When Heusler Ni2VSn (Fm-3m) is calculated with r²SCANh, the V spin magnetic moment m_s is 1.90 Bohr magnetons.

In the lab, K2O (Fm-3m) shows a volume of 22.22 Å³/atom (diffraction). We ran rVV10 on antifluorite K2O (Fm-3m) and found that its cell volume per atom is 21.8 A^3/atom.

We ran PBE0 on RbBa2P5O15 (No. 7) (r²SCAN-relaxed geometry) and found that its theoretical E_gap is 7.91 eV.

When CoF2 (P42/mnm) is measured, the formation enthalpy is -671.5 kJ/mol, or -2.32 eV/atom (298.15 K). When cobalt fluoride (No. 136) is calculated with revPBE, the formation enthalpy is -1.66 eV/atom.

In the lab, IrAs3 (Im-3) shows a = 8.467 Å. We ran BLYP on skutterudite iridium triarsenide and found that its unit-cell parameter a is 8.750 Å.

Experimentally, Na2B4O7 (P-1) has a volume of 11.34 Å³/atom (298 K, diffraction). When α-anhydrous borax (No. 2) is calculated with optB86b-vdW, the cell volume per atom is 11.2 A^3/atom.

We ran SCAN on A15 niobium-germanium and found that its formation enthalpy is -0.36 eV/atom.

We ran revPBE on mohite (dicopper tin trisulfide) (remark: without LO-TO splitting) and found that its ω_max(Γ) is 322 1/cm.

In experiments on NaAl11O17 (P63/mmc), the C33 is 230 GPa (beta alumina, single crystal, optical interferometry), the C44 is 45 GPa (beta alumina, single crystal, optical interferometry) and the C66 is 108 GPa (beta alumina, single crystal, optical interferometry). When sodium beta-alumina (NaAl11O17) is calculated with optB88-vdW, the C33 is 257 GPa, the C44 is 37.5 GPa and the C66 is 98.6 GPa.

Measurements on ZrW2O8 (P213) find a volume of 17.44 Å³/atom (diffraction). We ran optB86b-vdW on ZrW2O8 (P213) and found that its cell volume per atom is 17.9 A^3/atom.

Experimentally, FeTe (P63/mmc) has a volume of 17.67 Å³/atom (diffraction). We ran LDA on tetragonal iron(II) telluride (No. 129) and found that its cell volume per atom is 20.3 A^3/atom.

In experiments on Na2WO4 (Fd-3m), the formation enthalpy is -1545 kJ/mol (reaction calorimetry). When cubic disodium tungstate is calculated with vdW-DF-cx, the formation enthalpy is -2.21 eV/atom.

Measurements on FeSi (P213) find a band gap of 0.06 eV (ε, B20). When ε-iron monosilicide is calculated with HSE06+D3, the theoretical E_gap is 0.34 eV.

In experiments on Bi12GeO20 (I23), the band gap is 3.25 eV (optical). We ran HSE06 on sillenite Bi12GeO20 (r²SCAN-relaxed geometry) and found that its theoretical E_gap is 3.62 eV.

In the lab, UN (Fm-3m) shows an ordered moment of 0.75 μB (rocksalt, for U, neutron diffraction). We ran BEEF-vdW on cubic uranium mononitride and found that its U spin magnetic moment m_s is 1.45 Bohr magnetons.

Experimentally, Y3Ga5O12 (Ia-3d) has an optical gap of 5.5 eV (295 K, absorption onset). When Y3Ga5O12 (Ia-3d) (on the r2SCAN structure) is calculated with r²SCANh, the theoretical direct band gap is 5.15 eV.

In the lab, Ti2AlN (P63/mmc) shows a longitudinal speed of sound of 8.7 km/s (polycrystal, ultrasonic pulse echo), a transverse speed of sound of 5100 m/s, or 5.1 km/s (211 MAX phase) and a Debye temperature of 730 K (polycrystal, from elastic constants, ultrasonic pulse echo). When Ti2AlN (P63/mmc) is calculated with vdW-DF-cx, the sound velocity, longitudinal is 8.66 km s⁻¹, the transverse acoustic velocity is 5.31 km s⁻¹ and the Debye characteristic temperature is 743 K.

When Ga4SnS7 (Pc) is measured, the band gap is 3.1 eV. We ran LDA on Ga4SnS7 (Pc) and found that its theoretical direct band gap is 2.53 eV.

In experiments on CuSbS2 (Pnma), the optical gap is 1.5 eV (surface oxidised to antimony oxide, optical measurements). When chalcostibite copper antimony disulfide (lattice parameters and atomic positions from r2SCAN+rVV10) is calculated with HSE06, the theoretical E_gap is 1.62 eV.

Measurements on Cd2GeO4 (Pnma) find a band gap of 3.15 eV (powder, photoelectrolysis spectra). When olivine cadmium orthogermanate (r²SCAN-relaxed geometry) is calculated with G0W0 from r²SCAN, plus r²SCAN's shift by spin-orbit coupling, the theoretical E_gap is 3.25 eV.

When pentavanadium trisilicide (No. 140) is calculated with HSE06, the net spin moment is 0.00 μ_B/atom.

In experiments on Ni2TiGa (Fm-3m), the formation enthalpy is -170 kJ/mol (give or take 0.023, by high-temperature direct reaction calorimetry). When Heusler Ni2TiGa (Fm-3m) is calculated with vdW-DF3-opt2, the formation enthalpy is -0.55 eV/atom.

When AuIn2 (Fm-3m) is measured, the volume is 22.91 Å³/atom (diffraction). When AuIn2 (Fm-3m) is calculated with r2SCAN, the cell volume per atom is 23.6 A^3/atom.

We ran revPBE+D3 on Heusler Co2FeGe (No. 225) and found that its cell volume per atom is 11.3 A^3/atom.